DFT results

Crystal, Space group, System, Theory, E_vac − E_VBM [eV], experiment
CaCu2O4(111), Pmna, "terminated by O over Cu, from the bulk band edges", HSE06 hybrid DFT, 7.29, -
strontium stannate(101), Imma, "terminated by O over Sn2O2, from the bulk band edges", r2SCAN meta-GGA, 6.05, "SrSnO3 (Pnma): ionisation energy 7.923 eV (film, 11 nm, in situ UPS)"
KCdGeAs2, P-1, "(110) surface, ending in Cd over As, from the bulk band edges", HSE06 hybrid DFT, 4.01, -
SrLa2RhO6(001), P2_1/c, "terminated by O over O and SrRh, from the bulk band edges", r2SCAN meta-GGA, 3.59, -
CaZn2P2(10-11), P-3m1, "terminated by Zn over P, from the bulk band edges", HSE06 hybrid DFT, 4.13, "CaZn2P2 (P-3m1): ionisation energy 5 eV (powder, photoelectron yield spectroscopy)"
ordered Sr0.5Ca0.5MoO4(101), I-4m2, "terminated by Sr over 2 O, from the bulk band edges", r2SCAN meta-GGA, 6.12, -
beta-sodium metaaluminate(010), -, "terminated by O over NaAl, from the bulk band edges", HSE06 hybrid DFT, 7.39, -
K2PdSe2(001), Immm, "terminated by K over PdSe2, from the bulk band edges", HSE06 hybrid DFT, 2.84, -